First-principles data

Task: estimate the r2SCAN meta-GGA result for the (010) surface of K4ZnO3 in P-1.
Answer: surface energy per unit area 0.30 J/m2

Q: What does r2SCANh give for Ca4ZrN4 in P-43m?
A: The calculated E_g (direct) is 2.48 eV, the calculated E_g^SOC is 2.47 eV, the crystal density is 3.31 g/cc and the formation energy ΔE_cp relative to the most competing phases is 597 meV per atom.

Q: What does r2SCAN meta-GGA give for Y3BiO6 in R-3?
A: The optical dielectric constant calculated with r2SCAN is 4.41.

Q: What does r2SCAN+rVV10, harmonic give for Ba3GeO in R-3c?
A: The lowest Γ-point optical phonon frequency (r2SCAN, negative if imaginary) is 12 cm^-1, the highest q = 0 phonon frequency from the analytic part of the r2SCAN dynamical matrix is 303 cm^-1, the lowest cell-doubling phonon frequency (r2SCAN, negative if imaginary) is 25 cm^-1, the max. imag. phonon freq. (r2SCAN, listed as negative, 0 if none) is 0 cm^-1, the phonon cutoff frequency from r2SCAN is 312 cm^-1 and the r²SCAN mean phonon frequency is 116 cm^-1.

Q: What does PBE0 give for EuZr6WO16 in P1 (remark: the magnetic order is undecided)?
A: The largest local moment is 5.87 μ_B, the volume magnetization μ_0M is 0.28 T and the ferromagnetic stabilization energy relative to the lowest competing magnetic order is 0.0 meV per magnetic atom.

Task: estimate the r2SCAN+rVV10 result for Ba6Al2O9 in I4/m.
Answer: net magnetic moment μ 0.00 Bohr magnetons per atom

Q: What does r2SCAN+rVV10 give for Cd3TeS2 in Fdd2?
A: The V/N is 27.9 A^3/atom.

Task: estimate the the study of a defect (r2SCAN+rVV10, against HSE06's band edges, with one trapped carrier's self-interaction removed) result for the Na_{Ca} defect in Ca2AsI in R-3m.
Answer: E_form (mid-gap Fermi level, growth conditions favoring the defect) 0.60 eV

Task: estimate the HSE06 hybrid DFT result for ilmenite-type magnesium metagermanate.
Answer: calculated E_g (direct) 6.15 eV, crystal density 4.97 g/cc and formation energy ΔE_cp relative to the most competing phases 14 meV per atom
Measurements on MgGeO3 (R-3) find a density of 4.97 g/cm³ (ilmenite). Measurements on MgGeO3 (Pbca) find an optical gap of 5.68 eV (polycrystal, 295 K, diffuse reflectance).

Q: What does HSE06 hybrid DFT give for Sr3SiN3 in R-3?
A: The calculated band-gap energy is 0.56 eV.

Q: What does r2SCAN+U give for orthorhombic yttrium manganate?
A: The calculated band-gap energy is 0.54 eV.
Experimentally, YMnO3 (P63cm) has an optical gap of 1.35 eV (powder, absorption edge).

Q: What does r2SCAN+rVV10 give for K2HgTe in Fm-3m?
A: The crystal density is 4.90 g/cc, the formation energy ΔE_cp relative to the most competing phases is 1 meV per atom and the atomization energy per atom is 2.17 eV per atom.

Q: What does r2SCAN meta-GGA give for TaW3B4 in Pmm2?
A: The formation enthalpy is -0.50 eV per atom.

Task: estimate the r2SCAN meta-GGA result for the (101) surface of PtCu in P4/mmm.
Answer: work function φ 5.28 eV

Q: What does r2SCAN meta-GGA give for NiPt3 in R-3m (remark: the magnetic order is undecided)?
A: The largest local moment is 1.12 μ_B, the volume magnetization μ_0M is 0.34 T, the unsigned degree of spin polarisation at E_F is 19 % and the ferromagnetic stabilization energy relative to the lowest competing magnetic order is 2 meV per magnetic atom.

Q: What does r2SCAN meta-GGA give for YCoSi2 in Cmcm?
A: The shear modulus of elasticity is 65 GPa and the elastic modulus is 167 GPa.